DFT results

ThPtGe (I41md) (no spin) was studied in r2SCAN, where its density equals 12.51 g/cm³, its cohesive energy equals 6.34 eV/atom and its states at Fermi level equals 0.671 per eV per atom.

Within r2SCAN, Tl3Fe5O9 (C2) is found to have a largest atomic moment of 3.75 μB, a magnetisation of 0.00 T and a lead of parallel spins over the best other order of -296 meV per magnetic atom.

Ca2Fe2O5 (Pmc21) was studied in r²SCAN+U, where its energy above competing phases equals 23 meV/atom.

Within r2SCAN, Mg₂NbNi₂As₃ (Imm2) is found to have a net moment of 0.00 μB per atom.

Ni₆Se₅F (Cmm2) was studied in r²SCAN+rVV10, where its density equals 6.15 g/cm³, its energy above competing phases equals 256 meV/atom, its cohesive energy equals 3.98 eV/atom and its states at Fermi level equals 0.55 per eV per atom.

Within r2SCAN, LiYAuGe₂ (I4̄m2) is found to have a density of 7.87 g/cm³, an energy above competing phases of -15 meV/atom, a cohesive energy of 4.08 eV/atom and a states at Fermi level of 0.21 per eV per atom.

TiCrAl (Imma) was studied in r2SCAN, where its net moment equals 0.46 μB per atom.

U₄CoGa₁₂ (Im3̄m) was studied in r2SCAN, where its volume equals 18.4 Å³ per atom.

CuPtO₃ (Cmmm) was studied in PBE, where its energy of formation equals -0.45 eV per atom.

Within r²SCAN+rVV10, PbHfO₃ (R3c) is found to have an energy of formation of -2.82 eV per atom.

NaZnAs (P6₃/mmc) was studied in r²SCAN+rVV10, where its volume equals 21.2 Å³ per atom.

CsMn₂V₂O₇Cl (Pma2) was studied in r²SCAN+U, where its volume equals 16.9 Å³ per atom.

Within r2SCAN, Li₉Mn₄Ti₃O₁₆ (P1̄) (remark: the magnetic order is undecided) is found to have a net moment of 0.25 μB per atom.

LiPt (P6̄m2) (compare: elements) was studied in PBEsol, where its volume in PBEsol equals 13.46 Å³ per atom and its formation energy in PBEsol equals -0.572 eV per atom. As measured, it has a volume of 13.62 Å³/atom (diffraction).

Within PBEsol, perovskite NaSbO3 (Pnma) is found to have a density of 5.59 g/cm³. When NaSbO3 (R-3) is measured, the density is 4.8 g/cm³ (powder, commercial grade, about 95% pure).

GdRu₂Si₂ (I4/mmm) was studied in r²SCAN+rVV10, where its net moment equals 1.44 μB per atom. As measured, it has a saturation moment per atom of 1.4 μB (ThCr2Si2-type tetragonal, forced ferromagnetic, single crystal, 5 K, magnetization).